Relaxed structures from a DFT study of vanadium (V, which isn't a vacancy) on Zn's site in ZnS (F-43m)

They can include metastable forms and reference structures, such as a clean host or a free molecule. Learned potentials proposed many of the starting structures, and made any amorphous part.

A periodic cell (S27VZn26, charge -3), relaxed in DD-RSH-CAM:
54
Lattice="-8.0852 0 8.0852 0 8.0852 8.0852 -8.0852 8.0852 0" pbc="T T T"
S -4.061 4.03 4.025
S -6.739 6.737 4.018
S -9.437 9.434 4.014
Zn -8.084 2.747 5.351
Zn -2.716 2.657 5.367
Zn -5.419 5.392 5.375
Zn -8.093 8.089 5.366
Zn -0.405 5.865 5.891
Zn -2.201 7.695 5.898
S -6.734 4.035 6.732
S -9.456 6.726 6.718
S -12.156 9.437 6.732
S -6.738 9.43 6.713
S -9.454 11.945 6.729
S -4.206 6.707 6.761
Zn -2.201 5.87 7.7
V -0.227 7.862 7.85
Zn -10.8 2.733 8.071
Zn -8.096 5.381 8.077
Zn -10.807 8.091 8.079
Zn -5.434 8.085 8.082
Zn -8.096 10.736 8.079
Zn -13.512 10.763 8.177
S -14.958 9.311 9.304
S -9.44 4.031 9.435
S -12.152 6.738 9.433
S -6.745 6.716 9.428
S -9.462 9.428 9.438
S -4.046 9.423 9.419
S -12.106 12.148 9.356
S -6.747 12.105 9.422
S -9.46 14.782 9.633
Zn -8.092 8.083 10.742
Zn -13.509 8.192 10.748
Zn -16.08 10.766 10.746
Zn -10.795 5.391 10.751
Zn -10.947 10.752 10.771
Zn -5.397 10.764 10.759
Zn -13.501 13.335 10.756
Zn -8.095 13.434 10.812
Zn -10.81 16.156 10.811
S -9.418 6.712 11.972
S -6.743 9.43 12.111
S -9.485 12.088 12.094
S -12.162 14.787 12.099
S -12.091 9.318 12.174
S -14.898 12.149 12.151
Zn -13.486 10.758 13.319
Zn -10.815 13.45 13.449
Zn -13.446 16.165 13.444
S -9.446 9.647 14.784
S -12.163 12.089 14.787
S -14.632 14.78 14.777
Zn -13.451 13.446 16.158

A periodic cell (S27VZn26, charge -3, net moment 4 μB), relaxed in DD-RSH-CAM:
54
Lattice="-8.0852 0 8.0852 0 8.0852 8.0852 -8.0852 8.0852 0" pbc="T T T"
S -4.054 4.034 4.032
S -6.735 6.737 4.011
S -9.438 9.433 4.012
Zn -2.712 2.657 5.369
Zn -5.432 5.386 5.375
Zn -8.097 8.079 5.361
Zn -2.251 7.706 5.838
Zn -0.389 5.848 5.852
S -6.733 4.018 6.732
S -9.459 6.719 6.717
S -12.155 9.439 6.73
S -6.743 9.426 6.705
S -9.446 11.961 6.731
S -4.211 6.713 6.761
Zn -2.236 5.848 7.707
V -0.201 7.865 7.893
Zn -8.1 5.367 8.071
Zn -10.814 8.082 8.076
Zn -5.444 8.091 8.088
Zn -8.092 10.732 8.082
Zn -5.377 13.448 8.07
Zn -13.498 10.768 8.183
S -9.44 4.016 9.433
S -12.157 6.731 9.436
S -6.748 6.704 9.423
S -14.898 9.357 9.363
S -9.471 9.428 9.43
S -4.063 9.433 9.423
S -6.749 12.106 9.418
S -12.09 12.162 9.351
S -9.482 14.787 9.654
Zn -10.793 5.384 10.739
Zn -8.085 8.092 10.727
Zn -2.741 8.082 10.807
Zn -13.485 8.194 10.769
Zn -16.074 10.772 10.76
Zn -10.942 10.759 10.777
Zn -5.403 10.777 10.764
Zn -13.498 13.327 10.758
Zn -8.096 13.443 10.797
S -9.413 6.716 11.961
S -6.747 9.431 12.105
S -9.474 12.087 12.091
S -12.171 14.785 12.088
S -12.06 9.318 12.198
S -14.901 12.163 12.17
Zn -13.48 10.758 13.32
Zn -5.365 8.085 13.431
Zn -8.099 10.809 13.444
Zn -10.817 13.444 13.439
S -9.446 9.631 14.801
S -12.164 12.089 14.783
S -14.609 14.789 14.769
Zn -10.806 10.805 16.15

A periodic cell (S27VZn26, charge -2, net moment 5 μB), relaxed in DD-RSH-CAM with forces of up to 0.17 eV/Å left:
54
Lattice="-8.0852 0 8.0852 0 8.0852 8.0852 -8.0852 8.0852 0" pbc="T T T"
Zn -2.553 2.558 0.06
Zn -0.052 2.575 2.573
Zn -5.304 8.001 2.78
S -4.044 4.037 4.041
S -6.747 6.699 4.056
S -9.452 9.429 4.07
Zn -2.789 7.996 5.297
Zn -5.412 5.371 5.408
Zn -8.079 8.089 5.38
Zn -10.762 10.806 5.409
Zn -8.024 2.561 5.528
S -9.446 6.748 6.723
S -4.061 6.699 6.746
S -12.101 9.428 6.719
S -6.738 9.437 6.738
S -9.424 12.162 6.746
S -6.75 4.09 6.758
Zn -5.516 2.571 8.034
V -8.088 0.468 8.083
Zn -8.084 5.447 8.086
Zn -10.789 8.089 8.089
Zn -5.383 8.09 8.08
Zn -8.086 10.801 8.084
Zn -10.755 13.512 8.153
S -9.412 4.09 9.42
S -12.112 6.7 9.423
S -6.723 6.749 9.449
S -9.433 9.437 9.432
S -12.148 12.106 9.395
S -6.747 12.162 9.423
S -9.396 14.892 9.396
S -4.069 9.427 9.453
S -14.62 9.417 9.639
Zn -10.748 16.168 10.748
Zn -10.761 5.371 10.759
Zn -8.092 8.09 10.789
Zn -10.782 10.826 10.788
Zn -5.411 10.805 10.758
Zn -13.462 13.441 10.793
Zn -8.158 13.508 10.755
S -9.424 6.698 12.111
S -6.717 9.427 12.1
S -12.13 9.463 12.125
S -14.858 12.107 12.109
S -12.124 14.805 12.131
S -9.387 12.099 12.157
Zn -5.423 8.083 13.506
Zn -13.467 10.827 13.474
Zn -10.791 13.433 13.465
Zn -16.101 13.512 13.501
S -9.641 9.404 14.61
S -12.097 12.098 14.871
S -14.859 14.893 14.86
Zn -13.5 13.508 16.098

A periodic cell (S27VZn26, charge -3, net moment 4 μB), relaxed in DD-RSH-CAM:
54
Lattice="-8.0852 0 8.0852 0 8.0852 8.0852 -8.0852 8.0852 0" pbc="T T T"
Zn -2.141 2.169 0.441
Zn -0.425 2.184 2.159
Zn -5.411 2.749 2.676
Zn -5.287 8.022 2.809
S -4.051 4.078 4.05
S -6.76 6.727 4.056
S -9.491 9.411 4.12
Zn -2.809 8.025 5.292
Zn -2.679 2.751 5.411
Zn -5.41 5.417 5.409
Zn -8.08 8.121 5.398
Zn -7.985 2.574 5.538
S -9.455 6.769 6.701
S -12.099 9.432 6.698
S -6.732 9.47 6.729
S -9.419 12.181 6.744
S -6.753 4.144 6.762
S -4.06 6.729 6.76
Zn -5.524 2.584 7.993
V -8.049 0.488 8.06
Zn -8.098 5.504 8.096
Zn -10.791 8.095 8.084
Zn -5.399 8.127 8.079
Zn -8.085 10.813 8.084
Zn -10.756 13.515 8.155
S -9.431 4.269 9.438
S -12.14 6.736 9.422
S -9.438 9.45 9.433
S -12.154 12.106 9.373
S -6.745 12.181 9.418
S -9.383 14.887 9.387
S -6.704 6.775 9.452
S -4.115 9.411 9.492
S -14.54 9.424 9.636
Zn -10.781 5.448 10.781
Zn -8.089 8.099 10.787
Zn -10.789 10.845 10.792
Zn -13.52 13.383 10.806
Zn -8.16 13.506 10.76
Zn -10.767 16.147 10.77
S -9.424 6.74 12.138
S -6.698 9.431 12.098
S -12.145 9.506 12.147
S -14.924 12.06 12.063
S -12.127 14.745 12.125
S -9.37 12.096 12.166
Zn -13.481 10.949 13.477
Zn -10.814 13.376 13.516
Zn -16.063 13.494 13.458
Zn -13.475 16.132 13.472
S -9.63 9.413 14.552
S -12.067 12.055 14.923
S -14.853 14.897 14.851
Zn -13.462 13.491 16.057
